Calculated properties

According to LDA, copper gallium diselenide (P3m1) has an average volume per atom of 21.0 Å³/atom. In experiments on CuGaSe2 (I-42d), the volume is 21.76 Å³/atom (293 K, diffraction). According to PBEsol, MgNiCu (Imma) has a calculated electronic band gap of 0.00 eV. At the MACE-MPA-0 (machine-learned potential) level, MgScGa6 (P4/mmm) shows a Hill-averaged shear modulus GH of 20.65 GPa, an aggregate Young's modulus Y (VRH) of 55.91 GPa, a stiffness matrix element C11 of 95.23 GPa, a stiffness matrix element C12 of 46.49 GPa, a stiffness matrix element C13 of 49.20 GPa and a stiffness matrix element C33 of 92.22 GPa. According to SevenNet-l3i5 (machine-learned potential), intermetallic Pt₂Pd₃ (I4/mmm) has a formation energy of -0.04 eV atom⁻¹. According to PET-MAD-S 1.6 (machine-learned potential), ordered Ta₀.₅Nb₀.₅Mo₃ (P4/mmm) (-1% biaxial strain parallel to (100)) has a lowest optical phonon frequency at Γ (imaginary shown as negative) of 109.9 cm-1. At the HSE06+D3(BJ) level, PtSn₂S₃Se₃ (P3m1) (pressure: 2 GPa) shows a calculated electronic band gap of 0.57 eV. At the PBEsol level, intermetallic Ca₃Ag (P6̄m2) (lattice fixed to that of Ca₃Mg) shows an electronic DOS in a window of about ±0.2 eV centered on the Fermi energy of 0.866 states/eV per atom, an average Fermi velocity of 3.844 10⁵ m/s, an intraband plasma frequency ωp (isotropic average) of 3.676 eV, an ωp (basal plane) of 3.377 eV, an unscreened plasma frequency along c of 4.212 eV and a bulk resistivity × MFP, directional mean of 18.24 10⁻¹⁶ Ω m². At the PBEsol level, MnCd₄Se₂Te₃ (Imm2) (remark: not the ground state) shows a lowest optical phonon frequency at Γ (imaginary shown as negative) of 28.27 cm-1. At the PET-OMat-S (machine-learned potential) level, the hafnium niobium tantalum carbide HfNb₂TaC₄ (Pmm2) shows a lowest optical phonon frequency at Γ (imaginary shown as negative) of 91.92 cm-1. According to AM05, GaInZnSe₃Te (P1) (remark: doubtful: it includes the strain energy of another functional's geometry) has a formation energy of -0.52 eV atom⁻¹. According to HISS, intermetallic TiCu₂Pd (P4/mmm) has a magnetization M of 0.48 Bohr magnetons per atom. At the vdW-DF3-opt2 level, ordered In₀.₈Ga₀.₂P (Imm2) shows a calculated minimum direct energy gap of 0.518 eV. Experiment gives In0.8Ga0.2P (alloy, F-43m) a band gap of 1.54 eV (single crystal, 300 K, direct, absorption).